Computed values

compound & space group & system & functional & calculated band gap [eV] & observed \\
\hline
NiTa$_8$C$_4$S$_8$ & R$\bar{3}$m & biaxial ε$_∥$ = +1%, (0001) plane & DFT-PBEsol & 0.00 & - \\
Al2B2P3As & P3m1 & - & DFT-PBEsol & 0.00 & - \\
In$_2$SeS & Cm & - & DD-r²SCANH & 1.96 & - \\
C$_3$H$_9$In & P4$_2$/n & at 3 gigapascals & DD-r²SCANH+SOC & 6.07 & - \\
Nb$_9$AsO$_{25}$ & P4/n & -1.5% strain applied along the [110] axis & hybrid DFT (HSE06) & 3.78 & - \\
barium copper cadmium oxide (Ba$_2$Cu$_2$Cd$_2$O$_5$) & C2/m & - & hybrid DFT (HSE06) & 1.72 & - \\
TiPt2S2Se4 & P3m1 & at 0.5 GPa & MS-PBEl & 0.00 & - \\
Zn-Pt-Sn compound Zn$_2$PtSn & Cmc2$_1$ & - & DFT (r2SCAN) & 0.00 & - \\
cadmium mercury sulfide (CdHg$_3$S$_4$) & R3m & +0.8% strain applied along the [1$\bar{1}$00] axis & DFT-PBEsol & 0.00 & - \\
In$_2$Ag$_2$STe$_3$ & C2 & at 1.5 gigapascals & hybrid DFT (HSE06) & 1.13 & - \\
Ni-Mg compound Ni$_7$Mg & Fm$\bar{3}$m & biaxial ε$_∥$ = -0.5%, (001) plane & WC & 0.00 & - \\
Ta-Nb-Pt compound TaNbPt$_{14}$ & P$\bar{1}$ & - & hybrid DFT (HSE06) & 0.00 & - \\
TiTaCo4Ir2 & Pmm2 & - & DFT (LDA) & 0.00 & - \\
carbon dioxide (CO$_2$) & P4$_2$/mnm & starting from the P42/mnm structure & HSE06+D3 & 8.32 & - \\
BiK$_2$SbO$_4$ & C2 & - & evGW0@PBEsol & 3.13 & - \\
La2Cu2O5 & P42/m & - & DFT-PBEsol & 0.00 & - \\
iridium cobalt ruthenium silicide (IrCo$_2$RuSi$_4$) & Pmmm & - & hybrid DFT (HSE06) & 0.00 & - \\
SbSO & I4/mmm & at 6 gigapascals & hybrid DFT (HSE06) & 0.00 & - \\
C$_{12}$H$_{14}$Cl$_2$N$_2$O$_8$ & P$\bar{1}$ & at 4.5 gigapascals & vdW-DF3-opt1 & 3.26 & - \\
barium bismuth arsenide (Ba$_3$BiAs$_4$) & Immm & - & DFT (r2SCAN) & 0.00 & - \\
Ta7Fe & Im-3m & - & HSE12s & 0.00 & - \\
hafnium ruthenium germanide (HfRuGe) & Ima2 & - & hybrid DFT (HSE06) & 0.00 & - \\
beryllium mercury sulfide (BeHg$_3$S$_4$) & P$\bar{4}$3m & at 1 gigapascals & DSH & 1.45 & - \\
barium indium oxide (Ba$_3$In$_2$O$_6$) & I4/mmm & - & optB88-vdW & 0.96 & band gap 2.8 eV (tetragonal, powder) \\